Computed values

HSEsol predicts that a sheet of WSSe (P-3m1) (2 layers) has a calculated band gap of 1.59 eV. When WSSe (P3m1) is measured, the optical gap is 1.9 eV (film, 1 layer, 0 K, photoluminescence). HSE06@PBE predicts that a two-dimensional structure of rhombohedral Sb2SeTe2 (R3m, #160) (3-layer-thick film) has a calculated band gap of 0.31 eV. As measured, bulk Sb2SeTe2 (R-3m) has a band gap of 0.34 eV (296 K, optical transmission). HSEsol gives Cr2SbTe (P-6m2) a calculated band gap of 0.00 eV. DFT-PBEsol predicts that tetragonal Zr2TaC2N (I4/mmm, #139) has a calculated band gap of 0.00 eV. PBE+D3(BJ) predicts that a sheet of HfZrS2Te2 (Pm) (1 layer) has a calculated band gap of 0.00 eV. PBE+D4 gives anti-Ruddlesden-Popper Ca4P2O a calculated band gap of 1.24 eV. DFT-HSE06 predicts that trigonal CdZn2SeTe2 (P3m1, #156) has a calculated band gap of 1.16 eV. HSEsol gives the (11-20) face of hexagonal MnTe (P63/mmc, #194) (6.2 Å slab) (remark: not the ground state) a calculated band gap of 0.00 eV. Experimentally, MnTe (P63/mmc) has a band gap of 1.3 eV (roughly, an indirect gap, at liquid-helium temperature, on a bulk sample). HSEsol gives a two-dimensional structure of rhombohedral C (R-3m, #166) (5-layer-thick film) a calculated band gap of 0.00 eV. When C (graphene) is measured, the band gap is 0.5 eV (monolayer, film, epitaxial layer periodically bonded to SiC substrate, grown at 1360 C; not free-standing graphene, angle-resolved photoemission). PBE0@PBE predicts that the (100) face of tetragonal SiO2 (I41/amd, #141) (5.3 Å slab) has a calculated band gap of 6.61 eV. Measurements on bulk SiO2 (amorphous, fused silica) find a band gap of 8.7 eV. DFT-PBE predicts that trigonal MgBeO2 (P3m1, #156) has a calculated band gap of 4.64 eV. HSE06@PBE gives the (11-20) face of trigonal HgZnS2 (P3m1, #156) (3.9 Å slab) a calculated band gap of 3.24 eV.